We ran MS2 on MnGeP2 [I-42d] and found that its average volume per atom is 20.3 Å³ per atom.
In the lab, Co2TiAl (Fm-3m) shows a formation enthalpy of -220 kJ/mol (powder, 298 K, high-temperature direct synthesis calorimetry). We ran PBE on Heusler Co2TiAl [Fm-3m] and found that its formation enthalpy is -0.62 eV atom⁻¹.
Experimentally, CdIn2S4 (Fd-3m) has an electronic permittivity of 6.5. We ran r²SCAN on cubic CdIn2S4 [#227] and found that its electronic dielectric constant is 6.31.
We ran r²SCAN0 on NdN [Fm-3m] (remark: 4f levels left out) and found that its computed direct band gap is 1.54 eV.
As measured, Sr2Nb2O7 (Cmc21) has a = 3.933, b = 26.726, c = 5.683 Å (diffraction, on the paper's own axes). When Sr2Nb2O7 [Cmc21] is calculated with r²SCAN+D4, the lattice constant a is 3.957 angstrom, the b is 26.759 angstrom and the lattice parameter c is 5.721 angstrom.
Experiment gives V3Si (Pm-3n) a C44 of 80.9 GPa (300 K). When A15 V3Si [Pm-3n] is calculated with r²SCANh, the elastic constant C33 is 322 GPa, the elastic constant C44 is 75.1 GPa and the elastic constant C66 is 75.1 GPa.
We ran rev-vdW-DF2 on orthorhombic Cs2CdSn3Se8 [#19] and found that its formation enthalpy is -0.65 eV atom⁻¹.
Experiment gives BaSnS2 (P21/c) a band gap of 2.4 eV (monoclinic). When monoclinic BaSnS2 [#14] (on the r2SCAN+rVV10 structure) is calculated with PBE0, the computed direct band gap is 3.20 eV.
We ran revPBE+D3 on BiCdO2Cl [P21/m] and found that its formation enthalpy is -1.22 eV atom⁻¹.
In experiments on KVO3 (Pbcm), the formation enthalpy is -1170 kJ/mol (orthorhombic). We ran r²SCAN on orthorhombic KVO3 [#57] and found that its formation enthalpy is -2.54 eV atom⁻¹.
When NH6AsO4 (I-42d) is measured, a = 7.699 Å (298 K). When NH6AsO4 [I-42d] is calculated with optB88-vdW, the lattice constant a is 7.637 angstrom and the lattice parameter c is 7.726 angstrom.
We ran vdW-DF3-opt2 on monoclinic K3Ta2AsS11 [#9] and found that its lattice constant a is 14.275 angstrom, its b is 12.328 angstrom, its lattice parameter c is 9.427 angstrom and its β angle is 100.26 deg.
Measurements on Cu2ZnSnSe4 (I-4) find a band gap of 1.0 eV (direct). When stannite-type Cu2ZnSnSe4 (on the r2SCAN structure) is calculated with HSE06, the computed Eg is 0.61 eV.
Experimentally, Mo (Im-3m) has a C44 of 109 GPa (bcc, single crystal). When bcc Mo is calculated with RPBE, the elastic constant C33 is 448 GPa, the elastic constant C44 is 97.9 GPa and the elastic constant C66 is 97.9 GPa.
We ran optB88-vdW on tetragonal ScAg2 [#139] and found that its formation enthalpy is -0.35 eV atom⁻¹.
When cubic ZrW2O8 [#198] is calculated with PBE+U, the formation enthalpy is -2.63 eV atom⁻¹.
When V2AlC (P63/mmc) is measured, a = 2.91, c = 13.19 Å (MAX phase). We ran HSE06 on V2AlC MAX phase and found that its lattice constant a is 2.874 angstrom and its lattice parameter c is 12.992 angstrom.
When Heusler alloy Ru2TiGe is calculated with revPBE+D3, the computed Eg is 0.00 eV.
When NbPt3 [P21/m] is calculated with r²SCAN, the formation enthalpy is -0.73 eV atom⁻¹.
In the lab, CaFeSi2O6 (C2/c) shows a volume of 11.25 Å³/atom (diffraction). We ran r²SCAN+U, at 300 K with vibrations on CaFeSi2O6 [C2/c] and found that its average volume per atom is 11.5 Å³ per atom.
We ran r²SCAN+D4 on monoclinic MoF5 [#12] and found that its μ_spin(Mo) is 0.47 Bohr magnetons.
In the lab, Ag (Fm-3m) shows a bulk modulus of 100 GPa (fcc, commercial purity). When cubic Ag [#225] is calculated with RPBE, the bulk modulus B0 is 74 GPa.
In experiments on SiSe2 (Ibam), a = 5.76, b = 6.03, c = 9.76 Å (diffraction, on the paper's own axes). When orthorhombic SiSe2 is calculated with PBEsol, the lattice constant a is 6.311 angstrom, the b is 9.287 angstrom and the lattice parameter c is 5.860 angstrom.
When alpha-CaB4O7 is calculated with revTPSS, the average volume per atom is 10.1 Å³ per atom.
We ran HSE06 on RbPb2Cl5 [P21/c] and found that its formation enthalpy is -1.47 eV atom⁻¹.
When Tl-2212 (Tl2Ba2CaCu2O8) is calculated with vdW-DF3-opt2, the μ_spin(Cu) is 0.00 Bohr magnetons.
Measurements on Bi4Si3O12 (I-43d) find a static permittivity of 13.3 (ceramic, sintered at 900 °C, loss given at 15 GHz). When eulytite (Bi4Si3O12) is calculated with PBEsol, the static relative permittivity is 16.5.
In experiments on BaSO4 (Pnma), the volume is 14.44 Å³/atom (diffraction). When orthorhombic BaSO4 [#62] is calculated with vdW-DF-cx, the average volume per atom is 14.3 Å³ per atom.
When BeH2 (Ibam) is measured, a = 4.16, b = 9.082, c = 7.707 Å (diffraction, on the paper's own axes). When alpha-BeH2 [Ibam] is calculated with r²SCAN+rVV10, the lattice constant a is 4.063 angstrom, the b is 8.906 angstrom and the lattice parameter c is 7.609 angstrom.
In the lab, YN (Fm-3m) shows a formation enthalpy of -71.5 kcal/mol (fcc, 298 K). We ran revTPSS on rock-salt YN [Fm-3m] and found that its formation enthalpy is -1.82 eV atom⁻¹.
As measured, Li2BeF4 (R-3) has a = 13.19, c = 8.87 Å (H1_3 type). When phenakite-type Li2BeF4 is calculated with HSE06, the lattice constant a is 13.325 angstrom and the lattice parameter c is 8.905 angstrom.
Measurements on Pd3Pb (Pm-3m) find a formation enthalpy of -118 kJ/mol (give or take 0.032, by direct synthesis calorimetry). We ran PBE on Cu3Au-type Pd3Pb and found that its formation enthalpy is -0.28 eV atom⁻¹.